Within PBE+D3(BJ), Bi2Sb4Se2Te7 (Cm, monoclinic) (-3% biaxial strain in the (100) plane) is found to have a cell volume per atom of 29.7 Å3/atom. Within DFT-PBEsol, orthorhombic CrB (-1.6% biaxial strain in the (001) plane) is found to have a cell volume per atom of 7.9 Å3/atom. When unstrained CrB (Cmcm) is measured, the volume is 8.55 Å³/atom (diffraction). Within PET-OMat-S+D3(BJ) (machine-learned potential), MoWS2Te2 (P-6m2, hexagonal) is found to have a cell volume per atom of 20.5 Å3/atom. Within SevenNet-0 (machine-learned potential), Al4W (I4/m, tetragonal) (+1.2% biaxial strain in the (100) plane) is found to have a cell volume per atom of 15.3 Å3/atom. CuBa2S3 (P-6, hexagonal) was studied in DFT-PBE, where its cell volume per atom equals 35.6 Å3/atom. HgCdS2 (Cm, monoclinic) (-0.5% uniaxial strain along [100]) was studied in PET-MAD-S 1.6 (machine-learned potential), where its cell volume per atom equals 25.8 Å3/atom. AlInO3 (Pm-3m, cubic) (at 3 GPa) was studied in PBE+D3(BJ), where its cell volume per atom equals 9.9 Å3/atom. NbTaSe5 (Pmn2_1, orthorhombic) was studied in MACE-MPA-0+D3(BJ) (machine-learned potential), where its cell volume per atom equals 31.3 Å3/atom. Within DFT (LDA), tetragonal perovskite TiPbO3 (+1.6% biaxial strain in the (001) plane) is found to have a cell volume per atom of 12.1 Å3/atom. Experiment gives unstrained TiPbO3 (P4mm) a volume of 12.62 Å³/atom (298 K, diffraction). ZnHgS2 (R-3m, rhombohedral) was studied in SevenNet-0 (machine-learned potential), where its cell volume per atom equals 19.3 Å3/atom. Ta3ZrN4 (R-3m, rhombohedral) (at 2 GPa) was studied in DFT-PBE, where its cell volume per atom equals 11.0 Å3/atom. Ag5CdSn2 (Pmm2) was studied in vdW-DF-cx, where its cell volume per atom equals 19.0 Å3/atom. bcc Fe (Im-3m) was studied in MEAM (force field), where its cell volume per atom equals 11.7 Å3/atom. As measured, Fe (Im-3m) has a volume of 11.64 Å³/atom (10 K, diffraction). Within EAM (force field), PdCo3 (P4/mmm, tetragonal) is found to have a cell volume per atom of 12.2 Å3/atom. Within PET-OMAD-S (machine-learned potential), Pb8Se7Te (C2/m) is found to have a cell volume per atom of 29.0 Å3/atom. Ge2STe (Cm) (at 6 GPa) was studied in DFT-PBEsol, where its cell volume per atom equals 20.6 Å3/atom.